{"formula": "TiSi3C4", "sg": "P3m1", "case": "(11-20) facet, 6.3 Å thick film", "xc": "hybrid DFT (HSE06)", "VBM depth below vacuum [eV]": 5.37}
{"formula": "NaYF4", "sg": "R-3m", "case": "(11-20) facet, 5.9 Å thick film", "xc": "PBE0@PBE", "VBM depth below vacuum [eV]": 10.26}
{"formula": "LuNbO4", "sg": "P2/c", "case": "(001) facet, 10.5 Å thick film", "xc": "AM05", "VBM depth below vacuum [eV]": 7.15}
{"formula": "baddeleyite-type TiO2", "sg": "P21/c", "case": "(001) surface, 7.4 Å film", "expt.": "TiO2 (P42/mnm): ionisation energy 7.36 eV (single crystal, (001) face, photoelectron spectroscopy)", "xc": "DFT-PBE", "VBM depth below vacuum [eV]": 7.76}
{"formula": "InSb", "case": "slab model of the (110) surface, roughly 9 Å in thickness, outermost Sb sites occupied by As", "xc": "r2SCAN+rVV10", "VBM depth below vacuum [eV]": 4.94}
{"formula": "Cd2SnO4", "sg": "Pbam", "case": "(010) surface, 14.9 Å film", "xc": "DFT (LDA)", "VBM depth below vacuum [eV]": 6.14}
{"formula": "SnGe2SeTe2", "sg": "P3m1", "case": "(11-20) facet, 4.2 Å thick film", "xc": "DFT (LDA)", "VBM depth below vacuum [eV]": 4.81}
{"formula": "wurtzite GaP", "sg": "P6_3mc", "case": "(10-10) facet, 9.9 Å thick film", "expt.": "GaP (F-43m): ionisation energy 6.01 eV", "xc": "DFT (LDA)", "VBM depth below vacuum [eV]": 5.37}
{"formula": "GeSi2C2Sn", "sg": "P3m1", "case": "(11-20) facet, 3.5 Å thick film", "xc": "DFT-PBE", "VBM depth below vacuum [eV]": 4.89}
{"formula": "BiSbS3", "sg": "Cm", "case": "atomically thin sheet, number of layers: 2", "xc": "HSE06+D3(BJ)", "VBM depth below vacuum [eV]": 6.07}
{"formula": "In2AlP3", "sg": "Cc", "case": "(010) facet, 12.2 Å thick film", "xc": "HSE06@PBE", "VBM depth below vacuum [eV]": 5.81}
{"formula": "CdNiCl4", "sg": "C2/m", "case": "atomically thin sheet, 1L", "xc": "HSEsol", "VBM depth below vacuum [eV]": 8.62}
{"formula": "Ge2SSe", "sg": "Pmc2_1", "case": "atomically thin sheet, number of layers: 3", "expt.": "Ge2SSe (alloy, Pnma): ionisation energy 5.6 eV (XPS)", "xc": "optB88-vdW", "remark": "doubtful", "VBM depth below vacuum [eV]": 4.67}
{"formula": "HfZrO4", "sg": "Pc", "case": "(010) facet, 10.1 Å thick film", "xc": "HSE06@PBE", "VBM depth below vacuum [eV]": 8.24}
{"formula": "antifluorite Li2S", "case": "(111) facet, 13.2 Å thick film", "xc": "DFT-PBE", "VBM depth below vacuum [eV]": 4.64}
{"formula": "WS2", "case": "neutral S vacancy (V_S) in a sheet, in-plane strain εxx = εyy = +1.2%, 36 atoms per cell", "xc": "DFT (LDA)", "VBM depth below vacuum [eV]": 5.90}
{"formula": "SnSi3", "sg": "C2/m", "case": "(100) facet, slab thickness 9.9 Å, H-passivated", "xc": "HSE06@PBE", "VBM depth below vacuum [eV]": 5.00}
{"formula": "ZnTiAs2S8", "sg": "C2", "case": "atomically thin sheet, number of layers: 2", "xc": "r2SCAN+D3(BJ)", "VBM depth below vacuum [eV]": 6.17}
{"formula": "GaAlPSb", "sg": "P3m1", "case": "(11-20) facet, 8.2 Å thick film", "xc": "PBE+D3(BJ)", "VBM depth below vacuum [eV]": 5.05}
{"formula": "Ga2Te3", "sg": "Cc", "case": "(010) facet, 19.3 Å thick film", "xc": "HSE06@PBE", "VBM depth below vacuum [eV]": 5.28}
{"formula": "Sn2SSe", "case": "atomically thin sheet", "xc": "DFT (r2SCAN)", "VBM depth below vacuum [eV]": 4.43}
{"formula": "C", "case": "Ge substituting for C in a sheet, 1 in 32", "xc": "r2SCAN+D3(BJ)", "VBM depth below vacuum [eV]": 4.70}
{"formula": "chalcopyrite CdGeAs2", "sg": "I-42d", "case": "(110) facet, 6.4 Å thick film", "xc": "DFT-PBE", "VBM depth below vacuum [eV]": 5.08}
{"formula": "wurtzite InAs", "sg": "P6_3mc", "case": "(10-10) facet, 11.3 Å thick film", "expt.": "InAs (F-43m): ionisation energy 5.31 eV (photothreshold)", "xc": "RPBE", "VBM depth below vacuum [eV]": 4.85}